Calculated properties

[r2SCANh] Ba(N₃)₂ (P2₁/m): unit-cell edge length a = 5.446 Å, b-axis lattice constant = 4.384 Å, unit-cell parameter c = 9.617 Å, angle between the a and c axes = 99.23 °; vs measured: a = 5.448, b = 4.399, c = 9.613 Å (single crystal, single-crystal X-ray diffraction, on the paper's own axes)
[LDA] LaVI5O16 (P21/c): E_f = -1.25 eV atom⁻¹
[vdW-DF-cx] rock-salt BaS (Fm-3m): B_0 = 47 GPa; vs measured: bulk modulus = 39.42 GPa (powder)
[RPBE] α-SnS: average volume per atom = 29.1 Å³/atom; vs measured: volume = 24.19 Å³/atom (diffraction)
[r2SCAN+rVV10] B2 YMg: polycrystalline shear modulus G = 25.8 GPa, isotropic Young's modulus = 65.0 GPa, isotropic Poisson's ratio = 0.258, elastic constant C11 = 59.9 GPa, elastic constant C12 = 37.3 GPa, elastic constant C13 = 37.3 GPa; vs measured: shear modulus = 26.8 GPa (Voigt average from measured stiffnesses), C11 = 53.3 GPa, C12 = 36.4 GPa
[HSE06+D3] wurtzite CdSe: elastic constant C33 = 88.4 GPa, elastic constant C44 = 12.7 GPa, elastic constant C66 = 14.0 GPa; vs measured: C33 = 84.5 GPa (at room temperature, on a single crystal), C44 = 13.4 GPa (hexagonal, single crystal, 298 K), C66 = 14.45 GPa (single crystal, 298 K)
[r²SCAN] ThSi2-type BaGe₂ (I4₁/amd): E_f = -0.57 eV atom⁻¹
[r2SCAN+rVV10] CaFeSi₂O₆ (C2/c): elastic constant C33 = 265 GPa, elastic constant C44 = 65.0 GPa, elastic constant C66 = 48.2 GPa
[revPBE] KBO₂ (R-3c): unit-cell edge length a = 13.042 Å, unit-cell parameter c = 7.886 Å; vs measured: a = 12.77, c = 7.35 Å
[HSEsol] hcp Y: spin moment per Y atom = 0.40 μB
[r²SCAN] K₃NaSn₃Se₈ (potassium sodium tin selenide) (P4/nbm): average volume per atom = 31.2 Å³/atom
[r2SCAN+D3, with HSE06's ε∞] inverse spinel CoGa₂O₄ (Imma): static k value = 10.3; vs measured: CoGa2O4 (spinel, Fd-3m): static permittivity = 9.2
[HSE06+D3] alpha-AlO(OH): elastic constant C33 = 285 GPa, elastic constant C44 = 102 GPa, elastic constant C66 = 138 GPa
[LAK] HgIn2Se4 (I-4), on the r2SCAN+rVV10 structure: calculated minimum direct band gap = 1.31 eV; vs measured: band gap = 1.58 eV (experimental column of Table 2)
[HSEsol] BaFe2Se3 (Pnma): E_f = -1.15 eV atom⁻¹
[BEEF-vdW] PbTaSe2 (P-6m2): E_f = -0.62 eV atom⁻¹
[vdW-DF-cx] cubic CrN (remark: without LO-TO splitting): highest Γ-point phonon frequency = 552 cm⁻¹; vs measured: CrN (Fm-3m): highest zone-centre phonon = 403 cm⁻¹ (film, 300 K, far-infrared ellipsometry)
[MS2] Ta-Ni compound TaNi₃ (P2₁/m): spin moment per Ni atom = 0.00 μB
[MS2] zircon-type TmPO₄ (remark: 4f levels left out): calculated E_g = 6.67 eV
[PBE+U] zircon GdVO₄: E_f = -3.16 eV atom⁻¹
[optB86b-vdW] calcite-type MgCO₃: average volume per atom = 9.4 Å³/atom; vs measured: volume = 9.31 Å³/atom (297 K, diffraction)
[BLYP] CsDyCdSe3 (Cmcm): E_f = -1.41 eV atom⁻¹
[r2SCAN, at 300 K with vibrations] CuSe3Br (Pmna): average volume per atom = 27.0 Å³/atom; vs measured: volume = 24.80 Å³/atom (diffraction)
[PBE0] MoPt2-type VPt2 (Immm): unit-cell edge length a = 2.738 Å, b-axis lattice constant = 3.851 Å, unit-cell parameter c = 8.351 Å; vs measured: a = 2.73, b = 3.8, c = 8.323 Å (diffraction, on the paper's own axes)
[PBE0] Eu (Im-3m) (remark: in its own antiferromagnetic order): net magnetic moment μ = 0.00 Bohr magnetons per atom
[rev-vdW-DF2] LiCrGe2O6 (P21/c): elastic constant C33 = 164 GPa, elastic constant C44 = 56.5 GPa, elastic constant C66 = 63.9 GPa
[PBE+D3] MgAgAs-type ErPdSb: E_f = -1.11 eV atom⁻¹
[GGA-PBE] InBr (indium bromide) (Cmcm): static k value = 46.4; vs measured: static permittivity = 34.7
[GGA-PBEsol] TbFeO₃ (terbium iron oxide) (Pnma): high-frequency dielectric constant = 14.8; vs measured: electronic permittivity = 4.82 (orthorhombic perovskite, single crystal, along a, 300 K, infrared reflectivity fit)
[vdW-DF3-opt2] SrCrO₄ (strontium chromium oxide) (P2₁/c): average volume per atom = 14.2 Å³/atom; vs measured: volume = 14.26 Å³/atom (diffraction)
[LDA] rocksalt NaBr (Fm-3m): static k value = 6.0; vs measured: static permittivity = 6 (single crystal, 293 K, at 1 MHz)
[optB88-vdW] MnB₄ (manganese boride) (P2₁/c): unit-cell edge length a = 5.468 Å, b-axis lattice constant = 5.348 Å, unit-cell parameter c = 5.497 Å, angle between the a and c axes = 115.07 °; vs measured: a = 5.476, b = 5.367, c = 5.502 Å (monoclinic, Peierls-distorted, single crystal, 300 K, P21/c setting, single-crystal X-ray diffraction, on the paper's own axes)